NiO2Se [P1] by r2SCAN+U -> mean phonon frequency ⟨ω⟩ for Ni atoms 188 cm-1, mean phonon frequency ⟨ω⟩ for Se atoms 194 cm-1, mean phonon frequency ⟨ω⟩ for O atoms 415 cm-1
O7S3Si2Y4 [I4_1/amd] by HSE06 -> high-frequency dielectric constant 4.56, n 2.14, double refraction 0.002, electronic zero-frequency reflectivity R(0) 0.131, α_el 30.1 Å³ per formula unit
Br2V [P-3m1] by r2SCAN+U+rVV10 -> largest phonon frequency in the Brillouin zone 268 cm-1, mean vibrational frequency 149 cm-1, Debye temperature from the mean phonon frequency 286 K, largest frequency gap in the phonon band structure 52 cm-1, zero-point vibrational energy 27.7 meV atom⁻¹, constant-volume specific heat capacity at 298 K 0.338 kJ/(kg K)
AlCrO4Zn [Imma] by r2SCAN+U -> rms displacement u_rms of Zn along [100] at T = 298 K 0.067 Å, RMS atomic displacement (Zn, b axis, 298 K) 0.067 Å, √⟨u_c²⟩ of Zn at 298 K 0.066 Å, rms displacement u_rms of Al along [100] at T = 298 K 0.056 Å, RMS atomic displacement (Al, b axis, 298 K) 0.062 Å, √⟨u_c²⟩ of Al at 298 K 0.058 Å
S3V [P2_1/m], calculated at 300 K by r2SCAN+rVV10 -> median heat-carrier MFP 28 nm, median heat-carrier speed 3.2 km/s, median τ_ph (heat carriers) 7.8 ps
La3Ga5SnO14 [P321], electrons by HSE06+SOC -> Seebeck coefficient at 600 K and a carrier concentration of 1e+18 cm⁻³ -469 uV/K, Seebeck coefficient at 600 K and a carrier concentration of 1e+19 cm⁻³ -275 uV/K, Seebeck coefficient at 600 K and a carrier concentration of 1e+20 cm⁻³ -107 uV/K
ordered GeSe0.5S0.5 [R3m] by r2SCAN+rVV10 -> calculated energy gap 0.4 eV [lab value: GeSe0.5S0.5 (alloy, Pnma): band gap = 1.28 eV (optical absorption)]
PtS2 [R-3m], free holes by r2SCAN+SOC (remark: The undoped crystal's own electrons and holes change the coefficient by 10 μV/K or more up to 10¹⁹ per cm³ at 900 K, and the second set's often at heavier doping and lower temperature too. Those values, of which some even have their sign reversed, hang on the gap, and on giving electrons and holes the same relaxation time. r2SCAN usually makes a gap too narrow. HSE06 gives these bands a gap of 1.55 eV) -> maximum power factor divided by relaxation time at 300 K 23 ×10¹⁰ W/(m K² s), maximum power factor divided by relaxation time at 600 K 33 ×10¹⁰ W/(m K² s), maximum power factor divided by relaxation time at 900 K 48 ×10¹⁰ W/(m K² s)
double perovskite MgNd2O6Ti by r2SCAN -> high-frequency dielectric constant 4.67, ionic part of the relative permittivity 19.3, n 2.16, double refraction 0.046, electronic zero-frequency reflectivity R(0) 0.135, α_el 15.7 Å³ per formula unit
La4O4SSe2 [Amm2] by r2SCAN -> convex hull distance ΔE_hull 2 meV atom⁻¹, cohesive energy (E_coh) 6.33 eV/atom, density 5.90 g cm⁻³
CaO4V2 [Fddd] by r2SCAN+U -> largest phonon frequency in the Brillouin zone 668 cm-1, mean vibrational frequency 367 cm-1, Debye temperature from the mean phonon frequency 704 K, largest frequency gap in the phonon band structure 0 cm-1, zero-point vibrational energy 68.2 meV atom⁻¹, constant-volume specific heat capacity at 298 K 0.646 kJ/(kg K)
AlGaSrTe4 [P4/nbm] by r2SCAN+rVV10 -> vibrational contribution to the free energy at 50 K 23 meV atom⁻¹, vibrational contribution to the free energy at 100 K 16 meV atom⁻¹, vibrational contribution to the free energy at 200 K -10 meV atom⁻¹, vibrational contribution to the free energy at 298 K -48 meV atom⁻¹, vibrational contribution to the free energy at 600 K -209 meV atom⁻¹, vibrational contribution to the free energy at 1000 K -481 meV atom⁻¹